Crystal	Symmetry	Case	Method	Remark	Highest optical phonon frequency at Γ [cm⁻¹]	measured
Hg$_2$ZnSe$_3$	C2	-	GGA-PBE	without LO-TO splitting	225	-
CsRe2P2	I4/mmm	-	DFT-LDA	without LO-TO splitting	406	-
Ti2AlC MAX phase	P63/mmc	at 12 GPa	DFT-LDA	without LO-TO splitting	721	-
2H-SiC	P63mc	-	GGA-PBEsol	without LO-TO splitting	828	SiC (3-layer polytype, F-43m): highest zone-centre phonon 795 cm⁻¹ (Raman)
TaNbP$_2$	Imm2	+0.5% axial strain in the [100] direction	GGA-PBEsol	doubtful: the k-mesh, or the interpolation on it, may be too coarse; without LO-TO splitting	399	-
wurtzite CdTe	P6$_3$mc	-	PBE+D3	without LO-TO splitting	147	CdTe (F-43m): highest zone-centre phonon 141 cm⁻¹ (Raman scattering)
YB$_6$	Pm$\bar{3}$m	-	GGA-PBEsol	without LO-TO splitting	1370	-
β-Si$_3$N$_4$	-	+2% axial strain in the [0001] direction	GGA-PBEsol	without LO-TO splitting	1023	unstrained Si3N4 (beta, P63/m): highest zone-centre phonon 1045 cm⁻¹ (ceramic, 300 K, micro-Raman)